1. RbCuThS3 in Pnma: DFT-r2SCAN atomic volume 23.5 A^3/atom
2. Lu3TaO7 in Pnma: r²SCANh atomic volume 12.7 A^3/atom
3. TmMg3 in P6_3/mmc: DFT-r2SCAN atomic volume 24.3 A^3/atom
4. LuCu3BeS4 in Cc: DFT-r2SCAN atomic volume 17.1 A^3/atom
5. KHgSb in P6_3/mmc: DFT-HSE06 atomic volume 35.4 A^3/atom
6. SrReO3 in Pnma: DFT-r2SCAN atomic volume 12.7 A^3/atom
7. ThPdSn in P6_3mc: DFT-r2SCAN atomic volume 24.5 A^3/atom
8. Li2BaHfSi2O8 in C2/m: DFT-HSE06 atomic volume 12.9 A^3/atom
9. ferric oxide in P-1: r²SCAN+U atomic volume 11.0 A^3/atom [measured: Fe2O3 (R-3c): volume = 10.06 Å³/atom (diffraction)]
10. Rb2FeF6 in I4/mmm: DFT-PBE atomic volume 18.6 A^3/atom
11. ScZrC2 in R-3m: DFT-r2SCAN atomic volume 13.0 A^3/atom
12. NaGdHgF6 in P3: DFT-r2SCAN atomic volume 12.7 A^3/atom
13. KBaNb2O6 in Fm-3m: DFT-r2SCAN atomic volume 13.3 A^3/atom
14. Co3Sb2O6 in I-43m: r²SCAN+U atomic volume 17.1 A^3/atom
15. CuBe2AlSe4 in I-42m: DFT-HSE06 atomic volume 19.4 A^3/atom
16. RbPbVO4 in P6_3: DFT-r2SCAN atomic volume 19.1 A^3/atom
17. Zr4Ta2N3 in P4mm: DFT-PBEsol atomic volume 14.4 A^3/atom
18. La3Au4Ge4 in Immm, no spin: DFT-PBE atomic volume 22.5 A^3/atom
19. ScRu2B3 in Cmcm: DFT-PBE atomic volume 10.6 A^3/atom
20. Si2O4N in Cm: DFT-r2SCAN atomic volume 15.3 A^3/atom
21. Ti2TaMo in F-43m, no spin: r²SCAN+rVV10 atomic volume 16.6 A^3/atom
22. NaTl2GaF6 in Fm-3m: DFT-r2SCAN atomic volume 14.8 A^3/atom
23. VBO3 in C2/c: DFT-PBE atomic volume 8.2 A^3/atom [measured: VBO3 (R-3c): volume = 8.64 Å³/atom (diffraction)]
24. Re6BeB2 in Fddd: DFT-r2SCAN atomic volume 11.7 A^3/atom